wurtzite carborundum by PET-OMAD-S (machine-learned potential) => mean lattice thermal conductivity at 300 K 498.8 W/(m K), lattice thermal conductivity across the c axis at 300 K 531.1 W/(m K), lattice thermal conductivity along the c axis at 300 K 434.2 W/(m K), mean lattice thermal conductivity at 300 K with a single isotope of each element 561.1 W/(m K); vs measured: SiC (6H, P63mc): thermal conductivity 273 W/(m K) (single crystal, along c, 300 K, semi-insulating); SiC (hexagonal (listed as wurtzite), P63mc): thermal conductivity 4.9 W/(cm K); SiC (hexagonal α, P63mc): thermal conductivity 490 W/(m K) (single crystal, in the basal plane, 298 K)
L12 Fe3Ga (Pm-3m), +2% biaxial strain in the (001) plane by PET-OMat-S (machine-learned potential) => volume 12 Å³/atom; vs measured: unstrained Fe3Ga (Pm-3m): volume 12.45 Å³/atom (diffraction)
AsAu$_{2}$PS$_{8}$ (#5) by r²SCAN+D3(BJ) => mean electron effective mass 0.96 m_e
S$_{2}$Se$_{2}$SnV (#164) by PBEsol+DMFT => largest lasting moment of a d shell in the paramagnet 0.947 μB, largest instantaneous moment of a d shell 1.991 μB, mass enhancement of the quasiparticles 1.928
MgThI2Br4 (C2/m) by r²SCAN+D3(BJ) => volume 38 Å³/atom
Zr3S3SeTe2 (Cm), +3% biaxial strain in the (001) plane, other dimensions held by optPBE-vdW => energy relative to the unstrained cell 19.30 meV/atom, mean in-plane stress, positive in tension 3.651 GPa
MoN$_{4}$TiZr$_{2}$ (#156), in the TiNb$_{2}$MoN$_{4}$ lattice by vdW-DF-cx => net magnetic moment 0.0 μB/atom
AuGaTe$_{2}$ (#122) by vdW-DF2 => formation energy -0.2 eV/atom